PET-MAD-S 1.6 (machine-learned potential) predicts that Pb2CuZr in P4/nmm, #129 has a formation energy of -0.10 eV/atom.
optB86b-vdW predicts that Mn3CdTe4 in P-3m1, #164 has a formation energy of -0.08 eV/atom.
DFT-PBEsol predicts that TlCsI2 in P-3m1, #164 has a hole mass (harmonic mean over directions) of 1.090 m_e, a shear modulus (Hill average) of 4.86 GPa, a Young's modulus (Hill average) of 12.97 GPa, an elastic constant C11 of 16.00 GPa and an elastic constant C12 of 11.19 GPa.
DFT-PBEsol gives Heusler InFeCo2 in Fm-3m, #225 a density of 9.381 g/cm³, a mean distance to the nearest neighbour of 2.550 Å, a lattice constant a of 5.890 Å and a mean distance from the In site to its 8 nearest neighbours of 2.550 Å. Experimentally, it has a = 5.716 Å (diffraction).
DFT-PBEsol gives a sheet of GaS (in-plane strain: -3%, biaxial) an electron affinity of 3.73 eV.
DFT-PBEsol predicts that CuMgCaS3 in P-62m, #189 (remark: doubtful) has a density of states within about 0.4 eV of the Fermi level of 0.503 states/eV per atom.
DFT-PBEsol predicts that AlScO3 in C2/m, #12 (ε_biax = +3% in the (001) plane) has a longest distance from Sc to its first shell of neighbours of 2.229 Å and a strain normal to the (001) plane of -1.644 %.
DFT-PBEsol predicts that γ-Si3N4 in Fd-3m has a formation energy of -1.18 eV/atom. Experiment gives Si3N4 (Fd-3m) a formation enthalpy of -776 kJ/mol (powder, oxide melt drop solution calorimetry).
r2SCAN+D3(BJ) gives LiS2O2Cl in Imm2, #44 an electron effective mass of 2.06 m_e.
SCAN gives TiMg4SiO8 in F-43m, #216 a calculated band gap of 5.17 eV.
AM05 predicts that Nb2TaP3 in I4/mmm, #139 (at 8 GPa) has a density of states within about 0.2 eV of the Fermi level of 0.698 states/eV per atom.
r2SCAN+D3(BJ)-ATM gives tetragonal NbKO3 (-0.75% uniaxial strain parallel to [110]) (remark: without LO-TO splitting) a highest zone-center phonon of 618 cm-1. Experimentally, unstrained NbKO3 (orthorhombic perovskite, Amm2) has a highest zone-centre phonon of 602 cm⁻¹ (ceramic, 300 K, Raman scattering).